{"compound": "orthorhombic NaPbLaSe3", "space_group": "Cmcm", "method": "r2SCAN", "electron band mass [m_0]": 0.23}
{"compound": "tetragonal Li2MgCdSb2", "space_group": "I-42d", "method": "r2SCAN", "electron band mass [m_0]": 0.34}
{"compound": "monoclinic K2LuScS4", "space_group": "P2/c", "method": "r2SCAN", "electron band mass [m_0]": 0.73}
{"compound": "monoclinic Ga2Si2O7", "space_group": "C2/m", "method": "r2SCAN", "electron band mass [m_0]": 0.41}
{"compound": "orthorhombic CuAlAsI", "space_group": "Pmm2", "method": "r2SCAN", "electron band mass [m_0]": 0.25}
{"compound": "tetragonal ZnB2Se4", "space_group": "I-4", "method": "r²SCAN+rVV10", "electron band mass [m_0]": 0.30}
{"compound": "rhombohedral Tl3SbS3", "space_group": "R3m", "method": "r2SCAN", "electron band mass [m_0]": 0.58, "experiment": "electron mass = 0.12 m_e (10 K, from exciton line shapes in wavelength-modulated reflection)"}
{"compound": "orthorhombic LiCaAs", "space_group": "Pnma", "method": "r2SCAN", "electron band mass [m_0]": 0.60}
{"compound": "CuBr-IV", "space_group": "P4/nmm", "method": "r²SCAN+D4", "electron band mass [m_0]": 0.28, "experiment": "CuBr (F-43m): electron mass = 0.28 m_e (from exciton shifts and reduced mass 0.23, exciton band shift ratio)"}
{"compound": "tetragonal KInTe2", "space_group": "I-4m2", "method": "r²SCAN+rVV10", "electron band mass [m_0]": 0.18}
{"compound": "monoclinic CaGeSiO5", "space_group": "C2/c", "method": "r2SCAN", "electron band mass [m_0]": 0.48}
{"compound": "Ba2GaGeN", "space_group": "P21/m", "method": "r2SCAN", "electron band mass [m_0]": 0.45}
{"compound": "monoclinic Bi3SICl2", "space_group": "C2/m", "method": "r²SCAN+rVV10", "electron band mass [m_0]": 0.45}
{"compound": "NbS2Br2", "space_group": "C2/m", "method": "r²SCAN+rVV10", "electron band mass [m_0]": 1.27}
{"compound": "NbSeBr", "space_group": "R3m", "method": "r²SCAN+D4", "electron band mass [m_0]": 3.82}
{"compound": "orthorhombic NbOBr3", "space_group": "Ama2", "method": "r²SCAN+rVV10", "electron band mass [m_0]": 1.49}
{"compound": "monoclinic ZnSiSbAs", "space_group": "Cc", "method": "r²SCAN+rVV10", "electron band mass [m_0]": 0.29}
{"compound": "cubic SrPdCl6", "space_group": "F-43m", "method": "r²SCAN+rVV10", "electron band mass [m_0]": 0.54}
{"compound": "LiNbO3-type MgSnO3", "method": "r2SCAN", "electron band mass [m_0]": 0.33}
{"compound": "monoclinic Na3Li2ReO6", "space_group": "C2/m", "method": "r2SCAN", "electron band mass [m_0]": 2.33}
{"compound": "wurtzite CdS", "space_group": "P63mc", "method": "r2SCAN", "electron band mass [m_0]": 0.17, "experiment": "electron mass = 0.2 m_e (0 K)"}
{"compound": "tetragonal MnGeAs2", "space_group": "I-42d", "method": "r2SCAN", "electron band mass [m_0]": 0.75}
{"compound": "Ruddlesden-Popper Sr2SnO4", "space_group": "I4/mmm", "method": "r2SCAN", "electron band mass [m_0]": 0.37}
{"compound": "orthorhombic Rb2Hg3Se4", "space_group": "C222", "method": "r²SCAN+rVV10", "electron band mass [m_0]": 0.15}
{"compound": "rhombohedral SbCl3", "space_group": "R3c", "method": "PBE+D3", "electron band mass [m_0]": 0.97}
{"compound": "tetragonal LaTeCl", "space_group": "P4/nmm", "method": "r2SCAN", "electron band mass [m_0]": 0.42}